{"compound": "BeZnTe₂", "space_group": "P4̄m2", "method": "r2SCAN+D3(BJ)-ATM", "highest Γ-point phonon frequency of the simulation cell [1/cm]": 470.6, "formation energy referenced to the F4̄3m phases of ZnTe and BeTe [meV atom⁻¹]": 19.61}
{"compound": "CaMgVI₆", "space_group": "P312", "method": "vdW-DF2", "highest Γ-point phonon frequency of the simulation cell [1/cm]": 201.3, "largest on-site spin moment [Bohr magnetons]": 2.623, "formation energy referenced to the P3̄1m phases of Mg₂VI₆ and Ca₂VI₆ [meV atom⁻¹]": 4.376}
{"compound": "CsRbLiRhBr6", "space_group": "P3m1", "method": "HSE", "highest Γ-point phonon frequency of the simulation cell [1/cm]": 278.0, "formation energy referenced to the P3̄m1 phases of Rb₂LiRhBr₆ and Cs₂LiRhBr₆ [meV atom⁻¹]": 0.773}
{"compound": "CsNaMnTe₂", "space_group": "I4̄m2", "method": "r²SCAN", "highest Γ-point phonon frequency of the simulation cell [1/cm]": 239.5, "largest on-site spin moment [Bohr magnetons]": 4.653}
{"compound": "Au₂Al₂SeS₃", "space_group": "P1", "method": "HSE", "highest Γ-point phonon frequency of the simulation cell [1/cm]": 435.2, "formation energy referenced to the P2/c phases of AuAlS₂ and AuAlSe₂ [meV atom⁻¹]": 8.204}
{"compound": "Pt₂In", "space_group": "P1̄", "method": "SevenNet-0 (machine-learned potential)", "highest Γ-point phonon frequency of the simulation cell [1/cm]": 158.9}
{"compound": "Rb₄Li₂BiSb", "space_group": "Amm2", "method": "r²SCAN", "highest Γ-point phonon frequency of the simulation cell [1/cm]": 426.9, "formation energy referenced to the Cmcm phases of Rb₂LiBi and Rb₂LiSb [meV atom⁻¹]": 0.255}
{"compound": "Sr₂Ga₂Al₂TeS₇", "space_group": "Cm", "method": "r²SCAN", "highest Γ-point phonon frequency of the simulation cell [1/cm]": 465.1, "formation energy referenced to the P4/nbm phases of SrGaAlTe₄ and SrGaAlS₄ [meV atom⁻¹]": 22.19}
{"compound": "BaSeSO₆", "space_group": "R3", "method": "optB88-vdW", "highest Γ-point phonon frequency of the simulation cell [1/cm]": 1169}
{"compound": "alpha-Sn", "space_group": "Fd3̄m", "method": "GGA-PBEsol", "highest Γ-point phonon frequency of the simulation cell [1/cm]": 182.9, "Poisson's ratio (Hill)": 0.277, "polycrystalline longitudinal sound velocity [km s⁻¹]": 3.550, "vt (polycrystal) [km s⁻¹]": 1.972, "elastic Debye temperature θD [K]": 200.1, "experiment": "Debye temperature 210 K (gray); Sn (I41/amd): transverse speed of sound 1.67 km/s (polycrystal, 295 K); Sn (tetragonal, I41/amd): Poisson's ratio 0.33 (298 K); Sn (white, I41/amd): longitudinal speed of sound 3.3 km/s (298 K)"}
{"compound": "GaBNAs", "space_group": "P3m1", "method": "PET-OMat-S (machine-learned potential)", "highest Γ-point phonon frequency of the simulation cell [1/cm]": 854.5}
{"compound": "CrRh₄CuGa₂", "space_group": "P4/mmm", "system": "pressure: 10 GPa", "method": "PET-OMat-S (machine-learned potential)", "highest Γ-point phonon frequency of the simulation cell [1/cm]": 275.8}